HSE06+D3 run on SiGeS2Se2 (C2/m), 1 + 1 superlattice finished: volume = 28.9 Å³/atom
DFT-HSE06 run on delafossite AlCuO₂ (R3̄m, no. 166) finished: volume = 10.0 Å³/atom; vs observed: volume = 10.04 Å³/atom (diffraction)
DFT-PBEsol run on FeMnTa₈P₂ (P4/m, no. 83), (2,2) superlattice finished: volume = 15.5 Å³/atom
r²SCAN+SOC run on In₃Al₃Os₂Hf₄ (P6̄m2, no. 187), (1,1) superlattice finished: volume = 18.3 Å³/atom